Calculations on Pd5Ni4 (space group Immm) with WC yield an average DOS within approximately ±0.4 eV of the Fermi level of 1.460 states/eV per atom, a spin polarization near E_F of -56.11 % and a maximum spin magnetic moment on a single atom of 0.835 μB.
With r²SCAN, we obtain for the (1 0 0) ordered GaAs0.5Sb0.5 surface (space group No. 31) (6.2 Å film) an E_vac − E_CBM of 4.66 eV.
With PET-OMat-S (machine-learned potential), we obtain for the (110) surface of ScHfP2 (space group I41/amd) (3.7 Å film) a surface formation energy of 1.40 J m⁻².
Calculations on the (100) surface of In2Al3P5 (space group C2) (8.9 Å film) with PBEsol+D3(BJ) (remark: doubtful: it includes the strain energy of another functional's geometry) yield a surface formation energy of 1.34 J m⁻².
With SOGGA, we obtain for Se incorporated on the Sb sublattice (site 2 of 2) in In3AlAs2Sb2 (space group No. 156) (1 in 8) (remark: doubtful) a substitutional energy of -0.49 eV.
With rev-vdW-DF2, we obtain for a two-dimensional (2D) nanosheet of BiSbS3 (space group No. 12) (1 layer) an ionisation energy of 6.38 eV.
With HSE, we obtain for Ge substituting for B in Cu2AlBSe4 (space group I-4) (1 in 4) (remark: doubtful: it includes the strain energy of another functional's geometry) a substitutional energy of 0.90 eV.
Calculations on the (0 1 0) ordered Ge0.75Si0.25 surface (space group No. 26) (13.7 Å film, hydrogen-capped) with GGA-PBEsol yield an ionisation energy of 4.25 eV.
Calculations on the (0 0 1) Sr2CdO3 surface (space group No. 71) (10.4 Å film) with GGA-PBEsol yield an E_vac − E_CBM of 1.56 eV.
With r²SCAN, we obtain for La3CuO6 (space group No. 36) a lattice parameter a of 9.367 Å, a unit-cell edge length b of 11.78 Å and a c-axis lattice parameter of 5.731 Å.
Calculations on a neutral Ga vacancy (site 4 of 7) in Ga7N2P2As3 (space group P1) (28-atom cell, from the pure elements) with r²SCAN+SOC (remark: doubtful: it includes the strain energy of another functional's geometry) yield a defect formation enthalpy ΔH_f of 3.17 eV.
Calculations on ScMnRh2 (space group No. 225) with HSE yield a calculated band gap of 0.00 eV.
With LDA, we obtain for the (11-20) Y2SnN surface (space group No. 166) (7.0 Å film) a WF of 3.32 eV.
Calculations on the (010) surface of TlFeBr3 (space group Pnma) (3.8 Å film) with PBEsol+SOC yield a surface formation energy of 0.04 J m⁻².
Calculations on a neutral Ba-on-K antisite in K2BaMnV2O8 (space group P-3m1) (28-atom cell) with HSE (remark: doubtful) yield a calculated largest energy gap near the Fermi level of 1.760 eV, a calculated energy gap between occupied and unoccupied states of 1.760 eV, a cell spin magnetic moment of 9 μB and a maximum spin magnetic moment on a single atom of 4.141 μB.
With r²SCAN, we obtain for the (1 0 0) ZrTiGeSi3 surface (space group No. 5) (6.5 Å film) a WF of 4.13 eV.
With optB88-vdW, we obtain for the (100) surface of Sc5CN4 (space group I4/m) (10.7 Å film) (remark: doubtful: it includes the strain energy of another functional's geometry) a surface formation energy of 2.02 J m⁻².
With HSE, we obtain for Ge incorporated on the Pb sublattice (14-fold site) in Li8Pb3 (space group No. 12) (1 in 9) an average DOS within approximately ±0.4 eV of the Fermi level of 0.191 states/eV per atom.
With LDA, we obtain for a neutral Zn vacancy in Mg3Y3Zn2Al (space group No. 157) (27-atom cell, from the pure elements) (remark: doubtful: it includes the strain energy of another functional's geometry) a defect formation enthalpy ΔH_f of 1.81 eV.
Calculations on Nb2AlW12 (space group No. 87) with SevenNet-l3i5 (machine-learned potential) yield an average volume per atom of 16.3 Å3/atom.
With r²SCAN, we obtain for the (100) surface of BaCoSi (space group P4/nmm) (9.7 Å film) a mean nearest-neighbour distance of 2.517 Å, a film thickness (nucleus to nucleus) of 8.764 Å and a shortest interatomic distance of 2.188 Å.
Calculations on the (10-11) W4Ni9 surface (space group No. 166) (11.8 Å film) with GAM yield an average DOS within approximately ±0.2 eV of the Fermi level of 1.173 states/eV per atom.
Calculations on Sc2NbB6 (space group P6/mmm) with GGA-PBEsol yield an average DOS within approximately ±0.4 eV of the Fermi level of 0.177 states/eV per atom, a Voigt–Reuss–Hill shear modulus of 245.9 GPa, an aggregate Young's modulus Y (VRH) of 548.9 GPa, an elastic constant C11 of 598.9 GPa, an elastic constant C12 of 50.21 GPa and an elastic constant C13 of 103.6 GPa.
With rev-vdW-DF2, we obtain for a neutral Cs interstitial in CsKCdSn (space group Amm2) (32-atom cell, from the pure elements) (remark: doubtful: it includes the strain energy of another functional's geometry) a defect formation enthalpy ΔH_f of 0.53 eV.
As measured, TiPd2In (Fm-3m) has a = 6.365 Å. Calculations on TiPd2In (space group Fm-3m) with r²SCAN yield a lattice parameter a of 6.401 Å, a volumetric mass density of 9.509 g/cm³, a mean nearest-neighbour distance of 2.772 Å and a shortest interatomic distance of 2.772 Å.
With r²SCAN, we obtain for Bi incorporated on the Ge sublattice in Cu2GeS3 (copper germanium sulfide) (space group No. 44) (1 in 5) a lattice parameter a of 3.832 Å, a unit-cell edge length b of 11.14 Å, a c-axis lattice parameter of 5.299 Å, an average of the 4 shortest interatomic distances from the doping site of 2.661 Å and a change in cell volume per atom of 3.024 %.
With LAK, we obtain for ScFeCo2C (space group No. 123) a magnetization M of 0.95 μB/atom.
With HSE12s+SOC, we obtain for a (100)-cut slab of ZrMo4 (about 7 Å thick ({210} on the underlying cubic axes), with W for the outermost Mo) an average DOS within approximately ±0.2 eV of the Fermi level of 0.696 states/eV per atom.
With r²SCAN, we obtain for the (0 1 0) Ru5Rh surface (space group No. 8) (6.7 Å film) a mean nearest-neighbour distance of 2.551 Å, a film thickness (nucleus to nucleus) of 5.213 Å and a shortest interatomic distance of 2.502 Å.
With vdW-DF3-opt2, we obtain for a substitutional Cd atom in BC8 silicon (1 in 64) (remark: doubtful: it includes the strain energy of another functional's geometry) a substitutional energy of 1.18 eV.
With optB88-vdW, we obtain for Pd incorporated on the Au sublattice in La6Ir2CoAu (space group No. 146) (1 in 4) an average DOS within approximately ±0.4 eV of the Fermi level of 0.793 states/eV per atom.
Calculations on a neutral Pt vacancy in TiPtPd (space group No. 62) (24-atom cell) with SCAN+rVV10 yield an average DOS within approximately ±0.4 eV of the Fermi level of 0.625 states/eV per atom.